Computed values

| crystal | symmetry | system | theory | remark | result | measured |
|---|---|---|---|---|---|---|
| cubic Pb2ScNbO6 | Fm-3m | - | HSE06 | - | electron effective mass 0.28 m_e | - |
| monoclinic K2HgSiSSe3 | Cm, #8 | - | r2SCAN+D3(BJ) | doubtful: it includes the strain energy of another functional's geometry | heat of formation -0.9 eV/atom | - |
| tetragonal CaPtGa6 | P4/mmm, #123 | - | PBEsol | - | heat of formation -0.5 eV/atom | - |
| trigonal TiSi2C3 | P3m1, #156 | external pressure of 6 GPa | r2SCAN | - | cell volume per atom 11 Å^3/atom | - |
| tetragonal LaMn12 | I4/mmm, #139 | - | PBEsol | doubtful | heat of formation 0.0 eV/atom | - |
| orthorhombic Sr2GeO4 | Fddd, #70 | - | rigid-ion Morse (force field) | - | cell volume per atom 17 Å^3/atom | - |
| tetragonal Ag5CuO2Te | P4/mmm, #123 | - | WC | - | density of states N(E) averaged over approximately EF ± 0.2 eV 0.147 states/eV per atom | - |
| tetragonal La2Pt4InSi3 | P-4m2, #115 | -1% (001) biaxial strain | MACE-MPA-0 (machine-learned potential) | - | strain-induced change in total energy 1.230 meV per atom; average in-plane stress (tensile positive) -0.993 GPa | - |
| orthorhombic U2CoPtGe | Pmc21, #26 | - | PBEsol | - | density of states N(E) averaged over approximately EF ± 0.2 eV 1.560 states/eV per atom; spin polarization around the Fermi energy 9.67 %; highest spin magnetic moment among all atomic sites 0.661 μ_B | - |
| trigonal ordered TiS0.2Se1.8 | P3m1, #156 | - | r2SCAN+D3(BJ) | - | heat of formation -1.3 eV/atom | - |
| SnSb2Te4 | R-3m | at 1.5 GPa | HSEsol | - | calculated direct band gap 0.279 eV | - |
| delta3-MoN | - | - | HSE12s+SOC | - | cell volume per atom 10 Å^3/atom | volume = 10.01 Å³/atom (diffraction) |
| hexagonal TaZrSe2 | P63/mmc, #194 | - | PBEsol | - | density of states N(E) averaged over approximately EF ± 0.2 eV 0.953 states/eV per atom; polycrystalline shear modulus in the Voigt-Reuss-Hill approximation 30.08 GPa; VRH Young's modulus 82.23 GPa; C11 175.4 GPa; C12 40.47 GPa; C13 50.58 GPa | - |
| ZnTiGa2 | P4/mmm | on the lattice of MgTiGa2 | PBEsol | - | density of states N(E) averaged over approximately EF ± 0.2 eV 0.329 states/eV per atom; average vF 6.263 10⁵ m/s; polycrystalline shear modulus in the Voigt-Reuss-Hill approximation 52.32 GPa; VRH Young's modulus 127.6 GPa; C11 145.2 GPa; C12 32.07 GPa | - |
| tetragonal NbV4Au5 | P4/mmm, #123 | - | PET-OMat-S (machine-learned potential) | - | polycrystalline shear modulus in the Voigt-Reuss-Hill approximation 41.23 GPa; VRH Young's modulus 113.0 GPa; C11 174.1 GPa; C12 106.7 GPa; C13 154.5 GPa; C33 213.3 GPa | - |
| tetragonal SrNi2P2 | I4/mmm, #139 | +1.2% (110) biaxial strain | PBEsol | - | cell volume per atom 16 Å^3/atom | - |
| Ag2CdZn3Ga2S8 | P1 | +1.5% uniaxial strain along [010] | PBEsol | - | mh* (harmonic average over directions) 0.425 m_e; strain-induced change in total energy 0.957 meV per atom; axial stress under uniaxial loading (tensile positive) 1.061 GPa | - |
| zinc blende BeS | - | -1.5% (111) biaxial strain | HSE06 | - | cell volume per atom 14 Å^3/atom | - |
| orthorhombic Ba2IrPtIn4 | Amm2, #38 | under uniaxial strain of -1% in the [010] direction | PBEsol | - | cell volume per atom 25 Å^3/atom | - |
| cubic Rb3SbTe4 | I-43m, #217 | - | r2SCAN | - | electron effective mass 0.51 m_e | - |
| Nb6MnMg | Pm-3 | -1.6% uniaxial strain along [111] | PBEsol | doubtful: the average over energy may be far from the value at the Fermi level itself, and can even change the other way | density of states N(E) averaged over approximately EF ± 0.2 eV 0.736 states/eV per atom | - |
| Sr2Pd3CuBi4 | P-4m2 | -1.6% uniaxial strain along [100] | r2SCAN | - | cell volume per atom 25 Å^3/atom | - |
| monoclinic Mg8Cu5AuGe2 | C2/m, #12 | external pressure of 4 GPa | r2SCAN | - | longest Au–neighbour distance in the first coordination sphere 2.728 Å; volume change -4.734 % | - |
| tetragonal SrPbSe2 | P4/mmm, #123 | - | PET-OMat-S (machine-learned potential) | - | compression modulus 42 GPa | - |